- HMgOF (Pmn2_1, orthorhombic): r2SCAN meta-GGA mean atomic volume 8.6 Å³ per atom [experiment: HMgOF (Pnma): volume = 9.10 Å³/atom (diffraction)]
- (11-20)-oriented ordered Rb0.8K0.2H surface (R-3m, rhombohedral), 8.3 Å film: HSE06 hybrid DFT theoretical band gap 3.14 eV
- Ge2Si13As (P1, triclinic), far pair: r2SCAN meta-GGA shortest As–As distance 4.567 Å
- Fe2Ni7 (P-31m, trigonal), V(Fe)^{0} defect, 27-atom cell: r2SCAN meta-GGA (remark: doubtful) total magnetization of the cell 29.75 μB
- ordered W0.5Mo0.5SSe (Pmc2_1, orthorhombic): PET-OMat-S+D3(BJ) (machine-learned potential) mean atomic volume 18.8 Å³ per atom
- MnFeSi (P3m1, trigonal), V(Si)^{0} defect (next to 5 Fe and 3 Mn), 36-atom cell: SCAN (remark: not the ground state; doubtful: the moment doesn't fit the electron count, so bands are partly filled on this k-mesh) total magnetization of the cell 28.62 μB, max. atomic spin moment m_s 3.266 μB
- AuGaSe2 (P4_2/m, tetragonal): SevenNet-0 (machine-learned potential) (remark: without LO-TO splitting) highest phonon wavenumber at q = 0 (without LO–TO splitting) 239 cm⁻¹
- Sc8As3Te4S (R-3m, rhombohedral), Te(As)^{0} defect, 32-atom cell: r2SCAN meta-GGA DOS within ~0.4 eV of E_F 0.473 states/eV per atom
- (100)-oriented Hg2ZnSTe2 surface (I-4m2, tetragonal), 4.3 Å film: HSEsol valence band maximum below the vacuum level 5.59 eV
- RuCo2AlC (P4/mmm, tetragonal): HSE06 hybrid DFT DOS within ~0.4 eV of E_F 0.232 states/eV per atom, spin polarisation near the Fermi level 26.82 %, max. atomic spin moment m_s 1.457 μB
- Ru6Pt (R-3m), (11-20) surface, 5.4 Å film: r2SCAN meta-GGA γ_surf 2.84 J m-2
- Zr3Nb3C2N4 (P4mm), neutral Nb vacancy (site 2 of 3), 48-atom cell: r2SCAN meta-GGA DOS within ~0.4 eV of E_F 0.291 states/eV per atom
- WRu12 (Im-3, cubic): r2SCAN+SOC (remark: doubtful: it includes the strain energy of another functional's geometry) heat of formation 0.26 eV per atom
- (110)-oriented Nb5In surface (P4/mmm, tetragonal), 9.6 Å film: HISS theoretical band gap 0.00 eV
- lead(II) zirconate (P2_1/c, monoclinic), O(i)^{0} defect, 40-atom cell: GGA-PBEsol theoretical widest gap in the density of states around E_F 1.492 eV, theoretical energy of the lowest unoccupied state relative to the highest occupied state 1.492 eV
- double perovskite MgLa2GeO6, As(O) defect, 1 in 18: HSE06 hybrid DFT (remark: doubtful) total magnetization of the cell 0.500 μB, max. atomic spin moment m_s 0.225 μB